DFT results

## SrRu2S4O2 [C2, #5]
r2SCAN results
average volume per atom: 18.9 Å³ per atom

## alpha-zinc pyrovanadate [C2/c, #15], -0.5% strain applied along the [001] axis
r2SCAN results
static dielectric constant κ: 9.4
expt.: unstrained Zn2V2O7 (C2/c): static permittivity 9.67 (polycrystal, microwave dielectric measurement)

## BaMgAsBr [P4/nmm, #129], -1% (110) biaxial strain
PET-OMAD-S (machine-learned potential) results
lowest optical-branch frequency at the BZ center (negative for an imaginary mode): 46.83 1/cm

## BiTaSe4 [I41/a, #88]
r2SCAN results
electron effective mass m*: 0.49 m₀